Simulation summary

tetragonal ordered Sr₀.₂₅Ca₀.₇₅S in #123 | PET-OMAD-S (machine-learned potential) | average volume per atom 23.5 A^3/atom
triclinic CaGe₂O₅, under biaxial strain of -2% in the (100) plane | rigid-ion Morse (force field) | average volume per atom 11.5 A^3/atom; vs observed: unstrained CaGe2O5 (P-1): volume 11.35 Å³/atom (diffraction)
monoclinic CN₃Zr₄ in #10 | r2SCAN | average volume per atom 12.3 A^3/atom
W3TiC4 in Cmmm | r2SCAN | average volume per atom 10.3 A^3/atom
cubic InMgPdRu in #216, under biaxial strain of -1.6% in the (111) plane | PBEsol | average volume per atom 15.4 A^3/atom
monoclinic C₃Mn₈N in #12 | HSE06 (remark: doubtful) | average volume per atom 11.2 A^3/atom
hexagonal BaBi in #187 | PET-OMAD-S (machine-learned potential) | average volume per atom 43.8 A^3/atom
BaCF in C2/m, +1.2% biaxial strain in the (001) plane | BEEF-vdW | average volume per atom 22.6 A^3/atom
trigonal indium monotelluride in #164 | rVV10 | average volume per atom 37.0 A^3/atom; vs observed: InTe (Fm-3m): volume 29.22 Å³/atom (diffraction)
orthorhombic GaLa₃Mg₂ in #65 | PET-OMat-S (machine-learned potential) | average volume per atom 29.5 A^3/atom
RuTaO4 in I41md | HSE06 | average volume per atom 11.2 A^3/atom
PdInSn in P63mc | PET-OMat-S (machine-learned potential) | average volume per atom 23.2 A^3/atom
tetragonal Al₂AuLaZn in #119 | HSE06 | average volume per atom 20.7 A^3/atom
trigonal Cu₂LaSb₂Zr in #164 | BEEF-vdW | average volume per atom 22.2 A^3/atom
MgZn5Se4Te2 in P31m | r2SCAN+D3(BJ) | average volume per atom 24.8 A^3/atom
rhombohedral ordered Hg₀.₈Zn₀.₂S₀.₈Se₀.₂ in #160 | MACE-MPA-0 (machine-learned potential) | average volume per atom 26.4 A^3/atom